Simulation summary

When WS2 (P63/mmc) is measured, the band gap is 1.4 eV (layered van der Waals crystal, 300 K, ionic liquid-gated ambipolar transistor transfer curves). When 2H-WS₂ is calculated with HSE, the calculated band gap Eg is 1.50 eV.

When Ga₃AlO₆ (Cm) is calculated with GGA-PBE, the mh* (harmonic average over directions) is 3.236 m₀.

We ran SevenNet-l3i5 (machine-learned potential) on InGa₂Bi₃ (P3m1) (-1.6% biaxial strain in the (0001) plane) and found that its volume per atom is 35.1 Å³/atom.

We ran GGA-PBE on NbWO₄ (P2₁/c) (+1.5% shear strain between [010] and [001]) and found that its average distance from each atom to its closest neighbor is 2.035 Å, its shortest Nb–neighbor distance in the first coordination shell is 2.067 Å and its maximum first-shell bond length around niobium is 2.122 Å.

We ran GW (G₀W₀@PBE) on double perovskite Sr₂AlTaO₆ and found that its calculated smallest direct gap is 5.349 eV.

When SbBP2 (P3m1) is calculated with GGA-PBE, the volume per atom is 20.2 Å³/atom.

Experiment gives MgO (fcc, Fm-3m) a formation enthalpy of -143.84 kcal/mol, or -3.1188 eV/atom (298 K). We ran DFT-LDA on h-MgO (P6₃/mmc) and found that its enthalpy of formation is -2.98 eV per atom.

Measurements on TaO2F (perovskite-type with empty A site, Pm-3m) find a band gap of 4.1 eV (powder, diffuse reflectance). When TaO₂F (P4/mmm) is calculated with GGA-PBEsol, the calculated band gap Eg is 1.39 eV.

When BAl4As3Sb2 (R3m) is calculated with PET-OMat-S (machine-learned potential), the enthalpy of formation is -0.05 eV per atom.

When Cs₄HfSnCl₁₂ (R-3m) (+1.5% biaxial strain in the (10-10) plane) is calculated with DFT-LDA, the volume per atom is 28.0 Å³/atom.

When Ir2NiSi6 (Immm) is calculated with MACE-MPA-0 (machine-learned potential), the enthalpy of formation is -0.47 eV per atom.

In the lab, unstrained NbBr4 (C2/m) shows a volume of 28.93 Å³/atom (298 K, diffraction). When NbBr4 (C2/m) (+3% biaxial strain in the (100) plane) is calculated with rev-vdW-DF2, the volume per atom is 29.7 Å³/atom.